Calculated properties

Q: What does DFT-r2SCAN give for Ti3Co4Ga (space group R-3m)?
A: The maximum local magnetic moment is 1.30 μB, the magnetisation μ_0M is 0.34 T, the abs(P(E_F)) is 100 % and the energy by which FM order is favored over the best competing order is 67 meV per magnetic atom.

Task: estimate the DFT-r2SCAN result for Co₄FeMn₅ (space group P4/mmm, tetragonal) (remark: the magnetic order is undecided).
Answer: maximum local magnetic moment 3.22 μB, magnetisation μ_0M 1.78 T, abs(P(E_F)) 65 % and energy by which FM order is favored over the best competing order -1 meV per magnetic atom

Task: estimate the DFT-r2SCAN result for BaNiO3 (space group Pm-3m).
Answer: maximum local magnetic moment 1.04 μB, magnetisation μ_0M 0.28 T, abs(P(E_F)) 74 % and energy by which FM order is favored over the best competing order 42 meV per magnetic atom

Q: What does r2SCAN+U give for pyrochlore iron trifluoride?
A: The maximum local magnetic moment is 4.10 μB, the magnetisation μ_0M is 0.00 T and the energy by which FM order is favored over the best competing order is -84 meV per magnetic atom.
When it is measured, the ordered moment is 3.32 μB (for Fe, by neutron scattering). When FeF3 (R-3c) is measured, the saturation magnetisation is 0.004 T (300 K, weak ferromagnetic moment).

Task: estimate the DFT-r2SCAN result for FeBiLi₄Te₂O₁₂ (space group P1, triclinic).
Answer: maximum local magnetic moment 3.88 μB, magnetisation μ_0M 0.00 T and energy by which FM order is favored over the best competing order -18 meV per magnetic atom

Q: What does DFT-r2SCAN give for ReSc₆O₁₂ (space group R-3, rhombohedral) (remark: the magnetic order is undecided)?
A: The maximum local magnetic moment is 0.45 μB, the magnetisation μ_0M is 0.05 T and the energy by which FM order is favored over the best competing order is 0.0 meV per magnetic atom.

Q: What does DFT-r2SCAN give for Sn₆Mn₆Hf (space group P6/mmm, hexagonal)?
A: The maximum local magnetic moment is 3.59 μB, the magnetisation μ_0M is 0.00 T, the abs(P(E_F)) is 0.00 % and the energy by which FM order is favored over the best competing order is -30 meV per magnetic atom.
When it is measured, the ordered moment is 2.18 μB (powder, for Mn, 2 K, neutron diffraction).

Q: What does r2SCAN+U give for alpha-VO(SO4) (space group P4/n) (remark: the magnetic order is undecided)?
A: The maximum local magnetic moment is 0.73 μB, the magnetisation μ_0M is 0.15 T and the energy by which FM order is favored over the best competing order is 0.0 meV per magnetic atom.

Task: estimate the DFT-r2SCAN result for Ir₄RhLa₈ (space group R-3m, rhombohedral) (remark: the magnetic order is undecided).
Answer: maximum local magnetic moment 0.02 μB, magnetisation μ_0M 0.01 T and abs(P(E_F)) 13 %

Q: What does DFT-r2SCAN give for Zr₄CN (space group Imma, orthorhombic) (remark: the magnetic order is undecided)?
A: The maximum local magnetic moment is 0.04 μB, the magnetisation μ_0M is 0.05 T, the abs(P(E_F)) is 34 % and the energy by which FM order is favored over the best competing order is 4 meV per magnetic atom.

Task: estimate the r2SCAN+U result for V₂CuCaO₇ (space group P2₁/c, monoclinic).
Answer: maximum local magnetic moment 0.71 μB, magnetisation μ_0M 0.00 T and energy by which FM order is favored over the best competing order -3 meV per magnetic atom

Task: estimate the r2SCAN+U result for NiKSbO₄ (space group Cm, monoclinic).
Answer: maximum local magnetic moment 1.68 μB, magnetisation μ_0M 0.00 T and energy by which FM order is favored over the best competing order -5 meV per magnetic atom

Task: estimate the DFT-r2SCAN result for Hf₆CoN₄ (space group Cmcm, orthorhombic).
Answer: maximum local magnetic moment 0.81 μB, magnetisation μ_0M 0.00 T, abs(P(E_F)) 0.00 % and energy by which FM order is favored over the best competing order -5 meV per magnetic atom

Q: What does DFT-r2SCAN give for CrAgF₄ (space group P2₁/c, monoclinic)?
A: The maximum local magnetic moment is 2.36 μB, the magnetisation μ_0M is 0.00 T and the energy by which FM order is favored over the best competing order is -1 meV per magnetic atom.

Q: What does DFT-r2SCAN give for AlFe₇ (space group Im-3m, cubic)?
A: The maximum local magnetic moment is 2.75 μB, the magnetisation μ_0M is 2.19 T, the abs(P(E_F)) is 18 % and the energy by which FM order is favored over the best competing order is 156 meV per magnetic atom.

Q: What does DFT-HSE06 give for CoBa₂TeO₆ (space group C2/m, monoclinic)?
A: The maximum local magnetic moment is 2.65 μB and the magnetisation μ_0M is 0.00 T.

Task: estimate the DFT-r2SCAN result for FeBi₂S₄ (space group Pnma, orthorhombic).
Answer: maximum local magnetic moment 3.37 μB, magnetisation μ_0M 0.00 T and energy by which FM order is favored over the best competing order -34 meV per magnetic atom

Task: estimate the r2SCAN+U result for BaNiF4 (space group Cmc21).
Answer: maximum local magnetic moment 1.73 μB, magnetisation μ_0M 0.00 T and energy by which FM order is favored over the best competing order -30 meV per magnetic atom
When BaNiF4 (Cmc21) is measured, the ordered moment is 1.96 μB (for Ni, 4.2 K, powder neutron diffraction).

Q: What does DFT-r2SCAN give for Zn₅V₄ (space group I4/mmm, tetragonal)?
A: The maximum local magnetic moment is 0.83 μB, the magnetisation μ_0M is 0.00 T, the abs(P(E_F)) is 0.00 % and the energy by which FM order is favored over the best competing order is -5 meV per magnetic atom.

Q: What does DFT-r2SCAN give for LaBaSi₂ (space group Cmcm, orthorhombic)?
A: The maximum local magnetic moment is 0.08 μB, the magnetisation μ_0M is 0.00 T and the abs(P(E_F)) is 0.00 %.

Task: estimate the DFT-r2SCAN result for Pt₅Fe₄ (space group I4/mmm, tetragonal) (remark: the magnetic order is undecided).
Answer: maximum local magnetic moment 3.34 μB, magnetisation μ_0M 1.36 T, abs(P(E_F)) 52 % and energy by which FM order is favored over the best competing order 2 meV per magnetic atom

Task: estimate the DFT-r2SCAN result for low-temperature Sn₂Co₃.
Answer: maximum local magnetic moment 1.63 μB, magnetisation μ_0M 0.64 T, abs(P(E_F)) 52 % and energy by which FM order is favored over the best competing order 4 meV per magnetic atom

Q: What does DFT-r2SCAN give for Cu₃O₂ (space group R-3m, rhombohedral)?
A: The maximum local magnetic moment is 0.25 μB, the magnetisation μ_0M is 0.18 T, the abs(P(E_F)) is 16 % and the energy by which FM order is favored over the best competing order is 13 meV per magnetic atom.

Q: What does DFT-r2SCAN give for ReNbTaB₄ (space group Imm2, orthorhombic) (remark: the magnetic order is undecided)?
A: The maximum local magnetic moment is 0.14 μB, the magnetisation μ_0M is 0.03 T, the abs(P(E_F)) is 5 % and the energy by which FM order is favored over the best competing order is 3 meV per magnetic atom.